Computed values

Within LDA, MgZn3S4 [P3m1] (on the lattice of MgCd3S4) (remark: without LO-TO splitting) is found to have a top zone-centre optical mode of 312 cm⁻¹. AsCaPt [P-6m2] (at the lattice parameters of LaPtAs) was studied in BLYP, where its theoretical band-gap energy equals 0.00 eV. In the lab, unstrained AsCaPt (I41md) shows a band gap of 0 eV (a metal, no gap). Within GGA-PBEsol, Cu3Ti5 [Im-3m] is found to have a theoretical band-gap energy of 0.00 eV. BaAgPO4 [I-4] was studied in AM05, where its m_h* (harmonic average over directions) equals 6.080 m0. Within r²SCAN, Ag2Ga2LaMg [P-3m1] (remark: without LO-TO splitting) is found to have a top zone-centre optical mode of 223 cm⁻¹. S2Se2TeZn5 [Imm2] was studied in r²SCAN, where its enthalpy of formation equals -0.82 eV atom⁻¹. Within r2SCAN+SOC, HgTi [Pmma] is found to have a near-Fermi-level density of states (DOS, window half-width ≈ 0.2 eV) of 0.488 states/eV per atom, a maximum site-projected spin moment of 1.080 Bohr magnetons and a maximum absolute m_orb over all atomic sites of 0.016 Bohr magnetons. GaV [Cmcm] was studied in HSE (remark: without LO-TO splitting), where its top zone-centre optical mode equals 324 cm⁻¹. Within GGA-PBEsol, TaTiW6 [Amm2] is found to have an enthalpy of formation of -0.08 eV atom⁻¹. AgAl7 [P4/mmm] was studied in HSE (remark: without LO-TO splitting), where its top zone-centre optical mode equals 310 cm⁻¹. BrH3Sr2 [P-3m1] was studied in r²SCAN, where its V/N equals 18.1 Å3/atom. Within M06-SX, Zn2SnSe4 [I-42m] is found to have a theoretical band-gap energy of 2.32 eV. Within r²SCAN, CNTi4V2 [P-3m1] is found to have a near-Fermi-level density of states (DOS, window half-width ≈ 0.2 eV) of 1.055 states/eV per atom. Within LDA, C3HfN3Nb5 [P3m1] (remark: doubtful: it includes the strain energy of another functional's geometry) is found to have an enthalpy of formation of -1.09 eV atom⁻¹. Within HSE12s, InMg2Rh3 [Cmmm] (remark: without LO-TO splitting) is found to have a top zone-centre optical mode of 311 cm⁻¹. Cu2ZnZrSe4 [I-42m] was studied in WC, where its theoretical band-gap energy equals 0.75 eV. Rb2I2BrCl [Cm] (1 + 1 superlattice) was studied in r2SCAN+D3(BJ), where its theoretical band-gap energy equals 2.26 eV. Within PET-OMAD-S (machine-learned potential), Ti4Pt4GeSi3 [I-42m] is found to have an enthalpy of formation of -0.96 eV atom⁻¹. TiMoCN [P4mm] was studied in GGA-PBEsol, where its lowest zone-centre optic mode frequency (negative when imaginary) equals 127.6 cm⁻¹. Within r2SCAN+D3(BJ), S5Te3Ti4 [P3m1] (-1.2% strain applied along the [11-20] axis) is found to have a mean lateral strain ε_lat of 0.295 %. InGaPAs [P3m1] (+1.6% biaxial strain in the (10-10) plane) was studied in HSE, where its theoretical band-gap energy equals 0.58 eV. HfTi2Zn [P4/mmm] was studied in WC, where its theoretical band-gap energy equals 0.00 eV. Within GGA-PBEsol, Al5PSb4 [I-4] is found to have a theoretical band-gap energy of 1.11 eV. Mg2ORaS2 [Immm] was studied in r²SCAN (remark: without LO-TO splitting), where its top zone-centre optical mode equals 693 cm⁻¹. Within TM, Ga2LaSrZn2 [P-3m1] is found to have a near-Fermi-level density of states (DOS, window half-width ≈ 0.2 eV) of 0.497 states/eV per atom. NbW [Fd-3m] (-3% uniaxial strain along [001]) was studied in GGA-PBEsol, where its near-Fermi-level density of states (DOS, window half-width ≈ 0.2 eV) equals 0.614 states/eV per atom, its Fermi velocity averaged over the Fermi surface equals 7.671 10⁵ m/s, its ΔE vs. the undeformed cell equals 15.70 meV atom⁻¹ and its uniaxial tensile stress (negative in compression) equals -10.27 GPa. NiAs-type barium oxide (biaxial ε_∥ = -3%, (11-20) plane) was studied in GGA-PBEsol, where its ΔE vs. the undeformed cell equals 14.58 meV atom⁻¹ and its average in-plane stress (tensile positive) equals -3.860 GPa. BaLuPd2P2 [C2/m] was studied in GGA-PBEsol, where its near-Fermi-level density of states (DOS, window half-width ≈ 0.4 eV) equals 0.354 states/eV per atom and its maximum zone-centre phonon frequency ω_max of the modelled cell equals 332.1 cm⁻¹. Within LDA+SOC, BiClI2Mg3 [Pm] is found to have an enthalpy of formation of -0.98 eV atom⁻¹. HfIrRuSi2 [I-4m2] was studied in HSE, where its enthalpy of formation equals -1.00 eV atom⁻¹. Within r2SCAN+D3(BJ)+SOC, HfSn2 [I4/mcm] is found to have an enthalpy of formation of -0.15 eV atom⁻¹. Within r²SCAN, Sn3Ge2Pb [I-4m2] (remark: without LO-TO splitting) is found to have a top zone-centre optical mode of 214 cm⁻¹.